Computed values

CaPbSn2O6 (P4/mmm, tetragonal), lattice fixed to that of CaPbTi2O6
functional: PBE
calculated smallest direct gap: 3.126 eV

NaCaAlAs2 (Pmmm)
functional: PBE
calculated band gap: 0.00 eV

Rb4Cd2CS2 (P4/mmm), at 1.5 GPa
functional: PBE
volume: 28.8 Å³ per atom

CuZr (Cm, monoclinic)
functional: revPBE
density of states within about 0.2 eV of the Fermi level: 0.980 states/eV per atom

PdNiSi2 (Pmn21, orthorhombic), uniaxial [001] strain of +3%
functional: LDA
volume: 13.1 Å³ per atom

CoPtSi2 (P21)
functional: LDA
density of states within about 0.2 eV of the Fermi level: 0.405 states/eV per atom

alpha-CsPbBr3, uniaxial [111] strain of -2.4%
functional: SevenNet-l3i5 (machine-learned potential)
volume: 43.2 Å³ per atom
measured: unstrained CsPbBr3 (Pm-3m): volume = 40.45 Å³/atom (diffraction)

Ti4Al2CN (P-3m1, trigonal), uniaxial [1-100] strain of -1.5%
functional: PET-OMAD-S (machine-learned potential)
volume: 13.1 Å³ per atom

CdAl2 (P-3m1, trigonal)
functional: LDA
elastic Debye temperature: 221.9 K

Mg2Cd2S3Se (Cmmm, orthorhombic), biaxial ε∥ = -2%, (010) plane
functional: PBEsol+D3(BJ)
energy relative to the unstrained cell: 9.769 meV/atom
mean in-plane stress, positive in tension: -4.399 GPa

CoNi3Si4 (R3, rhombohedral), uniaxial [0001] strain of -1%
functional: r2SCAN
volume: 10.9 Å³ per atom

ZrOSe (P-4m2, tetragonal), lattice fixed to that of ZrOS
functional: PBEsol
calculated smallest direct gap: 0.765 eV